DFT results

r2SCAN+rVV10 gives C18H15NO2 in P-1 a volume of 9.0 Å³ per atom.
r2SCAN gives Mg2PtGa3 in P63/mmc a volume of 16.6 Å³ per atom.
r2SCAN predicts that FrNO2 in P3121 has a volume of 21.4 Å³ per atom.
r2SCAN gives YMn3Al9 intermetallic in C2/m a volume of 15.7 Å³ per atom.
r2SCAN+U predicts that CaMg6VO8 (calcium magnesium vanadium oxide) in P4/mmm has a volume of 10.1 Å³ per atom.
r2SCAN predicts that NaCaP3O9 in P-1 has a volume of 12.4 Å³ per atom.
r2SCAN gives Sc7Pt2S2 (scandium platinum sulfide) in Imm2 a volume of 19.7 Å³ per atom.
r2SCAN predicts that EuZrF7 (europium zirconium fluoride) in P21 has a volume of 16.1 Å³ per atom.
r2SCAN+rVV10 predicts that Y8BTe4Se3 in R-3m has a volume of 25.9 Å³ per atom.
r2SCAN predicts that PdSnF6 in P-31c has a volume of 13.8 Å³ per atom.
r2SCAN+rVV10 gives KNaCdSnS4 in I-4 a volume of 26.0 Å³ per atom.
r2SCAN gives Ca2Ir3PdSi4 in P-4m2 a volume of 16.9 Å³ per atom.
r2SCAN+rVV10 predicts that C6H4Cl2N2NiS in Pmma has a volume of 12.1 Å³ per atom. When C6H4Cl2N2NiS (Pmma) is measured, the volume is 12.47 Å³/atom (293 K, diffraction).
r2SCAN predicts that SrMgAg2In2 intermetallic in P-3m1 has a volume of 24.9 Å³ per atom.
r2SCAN gives Ca11Pd4Ag9 intermetallic in Cmmm a volume of 23.8 Å³ per atom.
r2SCAN predicts that Sr2PdPt intermetallic in P21/m has a volume of 26.7 Å³ per atom.
r2SCAN predicts that Ni3Rh2Cu in Fddd has a volume of 11.9 Å³ per atom.
r2SCAN predicts that HfV2Ni4As4 (hafnium vanadium nickel arsenide) in Pm has a volume of 14.6 Å³ per atom.
r2SCAN gives TiPt2Cu2 intermetallic in C2/m a volume of 13.8 Å³ per atom.
r2SCAN predicts that KTi2SbO6 in C2/c has a volume of 16.4 Å³ per atom.
r2SCAN predicts that VCoPd intermetallic in C2/m has a volume of 12.9 Å³ per atom.
r2SCAN predicts that VPdPt in Cmcm has a volume of 14.5 Å³ per atom.
r2SCAN predicts that Pu2O5 in C2/c has a volume of 16.0 Å³ per atom.
r2SCAN gives Mg2ZrPd3 intermetallic in P-3m1 a volume of 16.9 Å³ per atom.